DFT results

Task: estimate the DFT (LDA) result for wurtzite GaN.
Answer: C<sub>33</sub> 402.9 GPa, C<sub>44</sub> 93.61 GPa, polycrystalline Poisson's ratio ν (Hill average) 0.267, Vickers hardness H<sub>V</sub> from an empirical formula 16.59 GPa, polycrystalline longitudinal elastic wave velocity v<sub>l</sub> 7.448 km s⁻¹ and v<sub>t</sub> (polycrystal) 4.202 km s⁻¹
As measured, GaN (P63mc) has a C33 of 379 GPa (wurtzite), a C44 of 105 GPa (wurtzite, single crystal, bulk), a Poisson's ratio of 0.18 (single crystal, 298 K), a microindentation hardness of 10.2 GPa (wurtzite), a longitudinal speed of sound of 8 km/s (wurtzite) and a transverse speed of sound of 4.44 km/s (from the single-crystal elastic constants).

Task: estimate the PBE+D3(BJ) result for Ga<sub>4</sub>PAs<sub>3</sub> (space group Pm).
Answer: cell volume per atom 22.7 Å³ per atom

Task: estimate the PET-MAD-S 1.6 (machine-learned potential) result for PbCd<sub>5</sub>Se<sub>5</sub>Te (space group Cm).
Answer: cell volume per atom 30.8 Å³ per atom

Task: estimate the DFT-r2SCAN result for tetragonal Mn2Sb (space group P4/nmm) (remark: not the ground state).
Answer: unit-cell parameter a 4.040 Å, cell length c 6.791 Å, density ρ 6.939 g/cm^3 and average nearest-neighbor distance 2.789 Å
Experiment gives it a = 4.078, c = 6.557 Å (Cu2Sb type) and a density of 6.99 g/cm³ (tetragonal).

Q: What does DFT-PBEsol give for Hf<sub>3</sub>Si<sub>3</sub>N<sub>8</sub> (space group P-6)?
A: The C<sub>33</sub> is 320.6 GPa, the C<sub>44</sub> is 29.77 GPa, the polycrystalline Poisson's ratio ν (Hill average) is 0.385, the polycrystalline longitudinal elastic wave velocity v<sub>l</sub> is 5.722 km s⁻¹, the v<sub>t</sub> (polycrystal) is 2.472 km s⁻¹ and the θ<sub>D</sub> from the mean sound velocity is 350.1 K.

Q: What does DFT (LDA) give for SrBaPb2S6 (space group I-42m) (remark: doubtful)?
A: The electronic density of states near the Fermi level (within about 0.2 eV) is 0.062 states/eV per atom.

Task: estimate the DFT-PBEsol result for TiNbAlC (space group P-6m2).
Answer: formation energy from the elements -0.71 eV atom⁻¹

Q: What does MACE-MPA-0 (machine-learned potential) give for TlGaSeTe (space group C2)?
A: The cell volume per atom is 32.1 Å³ per atom.

Task: estimate the DFT-PBE result for a sheet of GeSe.
Answer: VBM depth below vacuum 4.90 eV

Task: estimate the WC result for Ta<sub>2</sub>W<sub>3</sub>VC<sub>6</sub> (space group Cm).
Answer: calculated band-gap energy 0.00 eV

Task: estimate the PBE+D3(BJ) result for a sheet of CdCl2.
Answer: CBM depth below vacuum 4.00 eV

Q: What does SevenNet-l3i5 (machine-learned potential) give for MgYLuO4 (space group I4mm)?
A: The formation energy from the elements is -3.07 eV atom⁻¹.